First-principles data

Cu2GaInSe4 in I-4 (+1.2% biaxial strain parallel to (001)) was studied in DFT-r2SCAN (remark: doubtful: it includes the strain energy of another functional's geometry), where its strain energy per atom equals -0.160 meV atom⁻¹.

MoTe4V in P-6m2 (+1.5% biaxial strain parallel to (0001)) was studied in DFT-r2SCAN, where its net magnetization equals 0.17 μB per atom.

AgSbPCl in Amm2 (at 3 GPa) was studied in PBE+D3(BJ), where its longest Sb bond length in the first coordination shell equals 3.045 angstrom and its volumetric change equals -4.627 %.

Within LAK, VCoAg in Imm2 (-1.5% biaxial strain in the (001) plane) (remark: doubtful) is found to have a density of states N(E) averaged over approximately EF ± 0.2 eV of 1.050 states/eV per atom and a mean Fermi velocity ⟨vF⟩ of 1.770 10⁵ m/s.

Within DFT (LDA), S3SeTaW in P3m1 is found to have a density of states N(E) averaged over approximately EF ± 0.2 eV of 0.410 states/eV per atom.

Measurements on unstrained HLi (Fm-3m) find a refractive index of 1.9 (prism indices at 436-589 nm extrapolated to infinite wavelength). Measurements on unstrained HLi (NaCl type, Fm-3m) find an electronic permittivity of 3.6 (infrared reflectivity oscillator fit). B1 HLi (+1% biaxial strain parallel to (001)) was studied in DFT-PBEsol, where its lowest optical phonon frequency at Γ (imaginary shown as negative) equals 581.4 cm^-1, its mean clamped-ion dielectric constant equals 4.660, its directionally averaged long-wavelength refractive index equals 2.159 and its double refraction (ne − no) equals -0.025.

Within CHGNet 0.3.0 (machine-learned potential), tetragonal O3PbV (+1.5% biaxial strain parallel to (001)) (remark: doubtful: it relaxed to a cell whose proportions differ from the given one's by over 8%) is found to have a strain energy per atom of 2.625 meV atom⁻¹ and a ⟨σ∥⟩ (tension positive) of 1.837 GPa.

Within HSE06@PBE, AlGa2InS6 in Cm is found to have a computed Eg^dir of 2.224 eV.

Within PET-OMAD-S (machine-learned potential), AgGaHg2S4 in Pmn21 is found to have a V/N of 23.1 Å³ per atom.

Within LAK, cubic O3W (+1.6% axial strain in the [001] direction) (remark: without LO-TO splitting) is found to have a maximum zone-center phonon frequency (no LO-TO splitting) of 585 cm^-1.

PtZn in P4/mmm (at the lattice parameters of NiZn) was studied in DFT-PBE, where its directionally averaged resistivity–mean free path product equals 9.527 10⁻¹⁶ Ω m², its resistivity–mean free path product in the basal plane equals 11.81 10⁻¹⁶ Ω m², its bulk resistivity × MFP, c direction equals 6.870 10⁻¹⁶ Ω m², its Poisson's ratio (Hill) equals 0.360, its polycrystalline longitudinal sound velocity equals 5.809 km s⁻¹ and its speed of sound (shear waves, polycrystal) equals 2.717 km s⁻¹.

Ru3Co in Pmm2 was studied in PET-OMat-S (machine-learned potential), where its V/N equals 13.0 Å³ per atom.